First-principles data

CuPt-type AlInP2 (11-20), 4.0 Å film by DFT-PBEsol -> electron affinity 3.8 eV
rhombohedral AsIn2N [R3m], neutral As vacancy, 52-atom cell, from the pure elements by SevenNet-l3i5 (machine-learned potential) -> formation energy 0.1 eV
CdNi2Br6 [C2/m], sheet, 2 layers by rev-vdW-DF2 -> ionization potential 6.3 eV
orthorhombic Si2TiZr [Pmc21] by DFT-PBEsol -> lattice constant a 3.697 Å, lattice constant b 5.139 Å, lattice constant c 6.739 Å
CdPtF6 [R-3], Ga substituting for Cd, 1 in 4 by LAK -> calculated widest gap near the Fermi level 1.324 eV, calculated gap between filled and empty levels 1.324 eV
tetragonal Ba2NbO6Zr [P4/mmm], neutral interstitial Nb, 30-atom cell, from the pure elements by DFT-PBEsol (remark: doubtful) -> formation energy 6.2 eV
2H-CSi [P63mc], neutral Si vacancy, 48-atom cell by DFT-PBEsol -> net spin moment of the cell 2 μB, largest spin moment on one atom 0.323 μB
monoclinic AlN3ScY [Pm], neutral N vacancy (site 3 of 6), 24-atom cell by SCAN -> calculated widest gap near the Fermi level 0.363 eV, calculated gap between filled and empty levels 0.000 eV
LiAlSi2O6 [C2/c] by DFT-PBEsol -> volume 10 Å³ per atom [experimental value: volume = 9.76 Å³/atom (298 K, diffraction)]
rhombohedral O6STe [R-3], neutral S vacancy, 32-atom cell, from the pure elements by MACE-MPA-0 (machine-learned potential) -> formation energy 9.1 eV
trigonal CGeSi2 (11-20) [P3m1], 10.3 Å film by DFT-PBEsol -> surface energy 0.2 J/m²
GeHfN2O [Cm] by DFT-PBEsol (remark: doubtful: it includes the strain energy of another functional's geometry) -> formation energy -1.4 eV per atom
alpha-quartz SiO2 [P3221] by PBE0@PBE -> calculated band gap 8.4 eV [experimental value: band gap = 9.0 eV (quartz, approximate)]
brookite O2Ti [Pbca], Zr incorporated on the Ti sublattice, 1 in 16 by DFT-r2SCAN (remark: doubtful: it includes the strain energy of another functional's geometry) -> substitution energy -0.8 eV
tetragonal Ni4PtRuSi6 [I-42m] by DFT-PBEsol -> volume 13 Å³ per atom
ilmenite CdSnO3 [R-3] by DFT-PBEsol -> formation energy -1.5 eV per atom
cubic Al3BP4 [P-43m] by DFT-r2SCAN -> volume 18 Å³ per atom
orthorhombic SiTi (100) [Cmmm], 3.6 Å film by DFT (LDA) -> mean distance to the nearest neighbour 2.643 Å, distance between the film's outermost nuclei 1.989 Å, shortest distance between two atoms 2.643 Å
alpha-Ge2Mo (001), 4.3 Å film by PW91 -> density of states within about 0.2 eV of the Fermi level 0.783 states/eV per atom
orthorhombic NbO4Ti [Imm2], N incorporated on the O sublattice (next to 2 Nb and 1 Ti), 6.25% N by AM05 (remark: doubtful) -> density of states within about 0.4 eV of the Fermi level 0.411 states/eV per atom
GaB3SbP3 [R3m] by MACE-MPA-0 (machine-learned potential) -> formation energy 0.0 eV per atom
monoclinic AsBi2Cl3Pb2Sr2 [Cm] by PET-MAD-S 1.6 (machine-learned potential) -> formation energy -1.2 eV per atom
rhombohedral GeN2Zn (11-20) [R3m], 6.4 Å film by r2SCANh -> ionization potential 6.2 eV
orthorhombic Ga (010) [Cmce], 11.5 Å film by DFT (LDA) (remark: doubtful: it includes the strain energy of another functional's geometry) -> surface energy 1.2 J/m² [experimental value: Ga (Cmce): mean surface energy = 0.77 J/m² (293 K)]
tetragonal O4SiSn (100) [P-421m], 6.7 Å film by r2SCAN+rVV10 -> electron affinity 5.7 eV
half-Heusler TiPtGe [F-43m], (110) surface, 6.3 Å film by DFT-HSE06 -> calculated band gap 0.0 eV
NbMo5 [Cmmm], (010) surface, 6.7 Å film by DFT-PBE -> work function 4.4 eV
orthorhombic NiSi [Pnma] by DFT-PBE -> lattice constant a 5.157 Å, lattice constant b 3.384 Å, lattice constant c 5.599 Å [experimental value: a = 5.178, b = 3.331 Å (orthorhombic Pnma, Pnma setting, powder XRD, on the paper's own axes)]
cubic In4MgO8Zn [F-43m] by SevenNet-0 (machine-learned potential) -> bulk modulus 131 GPa
Bi2SSb2SeTe4, neutral Te vacancy (site 4 of 4) in a sheet, 20-atom cell by RPBE+D3 (remark: doubtful) -> electron affinity 4.9 eV
hexagonal BiFe6Sn [P-6m2] by DFT-PBEsol -> volume 14 Å³ per atom
tetragonal AlCoCuW (110) [P4mm], 7.9 Å film by r2SCAN+rVV10 (remark: doubtful) -> work function 4.5 eV